AlInSb2(110) slab (I-42d), 6.7 Å film | HSE06@PBE | computed band gap: 0.6 eV
TiGeO4 (Cmmm) | DFT-r2SCAN | computed band gap: 1.6 eV
LaAu (Cmcm), (010) surface, 5.7 Å film | DFT-PBE | computed band gap: 0.0 eV
monoclinic NbAlO4(100) slab, 11.6 Å film | HSE06@PBE | computed band gap: 5.4 eV
CsCl-type AgSc | PW91 | computed band gap: 0.0 eV
TaNbAl6 (C2/m) | DFT-PBEsol | computed band gap: 0.0 eV
AlN (F-43m), (110) surface, 13.9 Å film | DFT-PBE | computed band gap: 2.7 eV; vs experiment: bulk AlN (zincblende, F-43m): band gap 5.34 eV
orthorhombic GeSe, 2D sheet, 2 layers | HSE06@PBE | computed band gap: 1.6 eV; vs experiment: GeSe (Pnma): band gap 1.26 eV (nanostructure, 4 layers, diffuse reflectance)
rosiaite-type PbSb2O6 | DFT-HSE06 | computed band gap: 3.2 eV; vs experiment: optical gap 3.54 eV (taking the edge as indirect, at an unstated temperature, by diffuse reflectance, on a powder)
Nb2ScLaO8 (I-4) | DFT-PBEsol | computed band gap: 3.5 eV
KSbS2(001) slab (C2/c), 11.9 Å film | r2SCAN+rVV10 | computed band gap: 1.6 eV; vs experiment: bulk KSbS2 (C2/c): band gap 1.67 eV (polycrystal, 300 K, database entry flagged as not calculated)
h-ScN (P63/mmc) | DFT-PBEsol | computed band gap: 0.3 eV; vs experiment: ScN (Fm-3m): band gap 0.9 eV